Calculations on Mn₄HgGaC₂ (P-6m2) (magnetic ordering: ferromagnetic) with r²SCAN yield a density of states within about 0.2 eV of the Fermi energy of 0.349 states/eV per atom, a near-E_F spin polarization of -26.20 % and a largest local spin magnetic moment μ_spin of 2.880 μB.
With r2SCAN+D3(BJ), we obtain for C₄H₂N₄S₄ (C2/c) (at 6 GPa) (remark: doubtful: two programs disagree under rVV10) a m_e* of 2.24 m_0.
With PBEsol+D3(BJ), we obtain for Li₅PTe (P4/mmm) a m_e* of 0.39 m_0.
With PBEsol+DMFT, we obtain for NiTi (P31m) (-2% strain applied along the [0001] axis) a maximum dynamically screened moment of a d shell in the paramagnetic state of 0.301 μB, a max. instantaneous d moment of 1.659 μB and a ratio of the quasiparticle effective mass to the band mass of 1.316.
With r²SCAN, we obtain for SrCaAu2F8 (I422) an enthalpy of formation of -2.59 eV per atom.
Calculations on Nb₄CrOsB₄ (P4/m) with WC yield a density of states within about 0.2 eV of the Fermi energy of 0.497 states/eV per atom.
Calculations on Co₃Bi (I4/mmm) with r²SCAN yield an elastic constant C12 of 100.1 GPa, an elastic constant C13 of 94.13 GPa, an elastic constant C33 of 143.6 GPa, an elastic constant C44 of 44.76 GPa, a largest local spin magnetic moment μ_spin of 1.732 μB and a ν_VRH of 0.392.
Calculations on Sr₄MgO₅ (I4/m) with rigid-ion Morse (force field) yield an elastic constant C44 of 33.05 GPa, a ν_VRH of 0.264, a polycrystalline longitudinal sound velocity of 5.448 km s⁻¹, a polycrystalline transverse sound velocity of 3.087 km s⁻¹ and a Debye temperature from elastic constants of 409.2 K.
With r²SCAN, we obtain for Hf₄TaN₄ (I4/m) a density of states within about 0.2 eV of the Fermi energy of 0.264 states/eV per atom, a Voigt–Reuss–Hill shear modulus of 159.2 GPa, an aggregate Young's modulus Y (VRH) of 397.3 GPa, an elastic constant C11 of 502.1 GPa, an elastic constant C12 of 184.8 GPa and an elastic constant C13 of 121.8 GPa.
With r²SCAN, we obtain for Ti4Ag3Au5 (I4mm) (I4mm order with 40% unlike pairs) a ρ_calc of 12.02 g/cm³, a ⟨d_NN⟩ of 2.795 Å, a unit-cell parameter a of 4.321 Å and a c-axis lattice parameter of 22.20 Å.
Calculations on V₄Ni₃Co (P4/mmm) with PBEsol yield a V/N of 11.6 Å^3/atom.
With LDA, we obtain for Ga2PAs (Cm) (+2% biaxial strain in the (010) plane) a V/N of 21.5 Å^3/atom.
Calculations on Ti2MnSe3S3 (Cm) with HSE06 (remark: doubtful: it includes the strain energy of another functional's geometry) yield an enthalpy of formation of -1.08 eV per atom.
Calculations on Sr₃MnN₃ (P6₃/m) ((0001)-plane biaxial strain: +0.5%) with r²SCAN yield a unit-cell parameter a of 7.707 Å, a c-axis lattice parameter of 5.245 Å, a ρ_calc of 4.429 g/cm³, a ⟨d_NN⟩ of 2.133 Å, a min. Sr–1NN distance of 2.657 Å and a distance from Sr to its farthest first-shell neighbor of 2.879 Å. When unstrained Sr3MnN3 (P63/m) is measured, a = 7.642 Å.
Calculations on PbGeSi₄N₈ (Pm) with PBEsol yield a m_e* of 0.53 m_0.
Calculations on Ni₂MnGa (Fm-3m) with r²SCAN yield a unit-cell parameter a of 5.770 Å, a ρ_calc of 8.368 g/cm³ and a ⟨d_NN⟩ of 2.499 Å. Experiment gives it a = 5.825 Å (cubic L2_1 Heusler austenite, powder, neutron diffraction) and a density of 8.09 g/cm³ (L21, powder, X-ray density from cell 5.835 A, X-ray diffraction).
With HSE06, we obtain for Fe₃Sn (P6₃/mmc) (+0.5% strain applied along the [1-100] axis) a net magnetization of 2.10 μ_B/atom. Experiment gives Fe3Sn (P63/mmc) a net moment of 1.7 μB/atom (at 2 K, by SQUID magnetometry, on a single crystal).
Calculations on Mg₂HfTiN₄ (P-1) (atomic ordering with P-1 symmetry) with HSE06 (remark: doubtful: the cells may differ in a second way, such as a distortion that only some of them made, so their differences needn't come from the stated change) yield a ⟨d_NN⟩ of 2.128 Å.
With rev-vdW-DF2, we obtain for TiAg (Fd-3m) (remark: doubtful: it includes the strain energy of another functional's geometry) an enthalpy of formation of 0.24 eV per atom. Experiment gives TiAg (P4/nmm) a formation enthalpy of -3.199 kJ/mol (powder, direct synthesis calorimetry).
With PBEsol, we obtain for WSe₃O₁₂ (C2) (+1% strain applied along the [001] axis) an energy difference ΔE with respect to the unstrained lattice of 0.534 meV/atom and a uniaxial tensile stress (negative in compression) of 2.140 GPa.
Calculations on Na5HF4 (C2/m) (-0.5% biaxial strain in the (010) plane) with PET-OMAD-S+D3(BJ) (machine-learned potential) yield a V/N of 12.0 Å^3/atom.
Calculations on Nb2Ni (I4/mcm) with PBEsol yield a V/N of 15.2 Å^3/atom.
Calculations on TaNb₂SiC₄ (P3m1) (P3m1 site ordering, fraction of unlike pairs = 30%) with SevenNet-l3i5 (machine-learned potential) yield a V/N of 13.4 Å^3/atom.
Calculations on GeSn₄S₇Se₃ (P3m1) with HSE06 yield a calculated E_g of 0.75 eV.